Calculated properties

| Formula | Space group | Case | Method | Result | experiment |
|---|---|---|---|---|---|
| Li$_{2}$BaS$_{2}$ | I4/mmm, no. 139 | - | PBEsol+D3(BJ) | calculated smallest valence-to-conduction band gap at the same k-point 1.816 eV | - |
| PtSSe | C2/m, no. 12 | +2.4% (100) biaxial strain | rVV10 | calculated smallest valence-to-conduction band gap at the same k-point 0.638 eV | - |
| GaPOS$_{3}$ | P1, no. 1 | under uniaxial strain of +2.4% in the [001] direction, other dimensions fixed | hybrid DFT (HSE06) | calculated smallest valence-to-conduction band gap at the same k-point 4.233 eV | - |
| SrAg2S2 | I41/amd | -1% uniaxial strain along [110] | hybrid DFT (HSE06) | calculated smallest valence-to-conduction band gap at the same k-point 3.024 eV; energy relative to the unstrained structure 0.260 meV per atom; tension-positive uniaxial stress -0.345 GPa | - |
| BaAl2Se2Te2 | Cccm | - | hybrid DFT (HSE06) | calculated smallest valence-to-conduction band gap at the same k-point 3.383 eV | - |
| CaHOF | R3m, no. 160 | +0.8% (0001) biaxial strain | hybrid DFT (HSE06) | calculated smallest valence-to-conduction band gap at the same k-point 6.691 eV; energy relative to the unstrained structure 0.731 meV per atom; direction-averaged in-plane stress σ$_{ip}$ (positive for tension) 1.029 GPa | - |
| AcF$_{2}$I | P$\bar{3}$m1, no. 164 | uniaxial strain ∥ [1$\bar{1}$00]: -1.6% | HSE06+D3(BJ) | calculated smallest valence-to-conduction band gap at the same k-point 5.271 eV; energy relative to the unstrained structure 1.712 meV per atom; tension-positive uniaxial stress -1.497 GPa | - |
| LuH$_{2}$Br | R$\bar{3}$m, no. 166 | - | DD-r2SCANH | calculated smallest valence-to-conduction band gap at the same k-point 3.435 eV | - |
| PbCdSnS3 | P3m1 | -0.75% biaxial strain in the (0001) plane | DFT (r2SCAN) | calculated smallest valence-to-conduction band gap at the same k-point 0.759 eV | - |
| LaLuS$_{3}$ | Cmcm, no. 63 | - | DFT-PBEsol | calculated smallest valence-to-conduction band gap at the same k-point 1.026 eV | - |
| BaCaSe$_{2}$ | R$\bar{3}$m, no. 166 | - | TASK | calculated smallest valence-to-conduction band gap at the same k-point 3.811 eV | - |
| B$_{5}$PAsSb$_{3}$ | R3m, no. 160 | -0.75% (10$\bar{1}$0) biaxial strain | B3LYP | calculated smallest valence-to-conduction band gap at the same k-point 2.278 eV | - |
| indium monotelluride | R$\bar{3}$m, no. 166 | -2.4% (0001) biaxial strain | PBE0 | calculated smallest valence-to-conduction band gap at the same k-point 1.987 eV | unstrained InTe (I4/mcm): band gap 0.22 eV (polycrystal, optical absorption) |
| NaLa$_{2}$TaO$_{6}$ | P2$_{1}$/c, no. 14 | under uniaxial strain of +3% in the [100] direction, other dimensions fixed | HISS | calculated smallest valence-to-conduction band gap at the same k-point 6.655 eV | - |
| Sn3ZnO4 | Amm2 | -2% biaxial strain in the (001) plane | HSE06+D3 | calculated smallest valence-to-conduction band gap at the same k-point 2.782 eV; energy relative to the unstrained structure 8.668 meV per atom; direction-averaged in-plane stress σ$_{ip}$ (positive for tension) -3.854 GPa | - |
| LiNbO3-type MgTiO3 | R3c | -1.5% uniaxial strain along [0001] | hybrid DFT (HSE06) | calculated smallest valence-to-conduction band gap at the same k-point 5.248 eV | unstrained MgTiO3 (R-3): band gap 3.7 eV (298 K) |
| KVCl$_{6}$ | R$\bar{3}$, no. 148 | - | DD-PBE0 | calculated smallest valence-to-conduction band gap at the same k-point 2.385 eV | - |
| K$_{2}$SnBrI$_{3}$ | Immm, no. 71 | - | hybrid DFT (HSE06) | calculated smallest valence-to-conduction band gap at the same k-point 1.239 eV | - |
| Bi$_{2}$O$_{2}$BrI | P4mm, no. 99 | - | DD-r2SCANH | calculated smallest valence-to-conduction band gap at the same k-point 3.076 eV | - |
| KLiCdS$_{2}$ | P2/c, no. 13 | - | DSH+SOC | calculated smallest valence-to-conduction band gap at the same k-point 3.989 eV | - |
| SrZrGe$_{2}$O$_{7}$ | C2, no. 5 | - | r2SCAN50 | calculated smallest valence-to-conduction band gap at the same k-point 9.254 eV | - |
| scandium(III) sulfide | C2/m, no. 12 | - | r2SCAN0 | calculated smallest valence-to-conduction band gap at the same k-point 3.479 eV | Sc2S3 (Fddd): band gap 2.8 eV |
| CuAu-ordered GaAlN$_{2}$ | P$\bar{4}$m2, no. 115 | - | hybrid DFT (HSE06) | calculated smallest valence-to-conduction band gap at the same k-point 4.217 eV | - |
| Cu$_{2}$CdSiSTe$_{2}$Se | Cm, no. 8 | - | evGW0@r2SCAN | calculated smallest valence-to-conduction band gap at the same k-point 0.999 eV | - |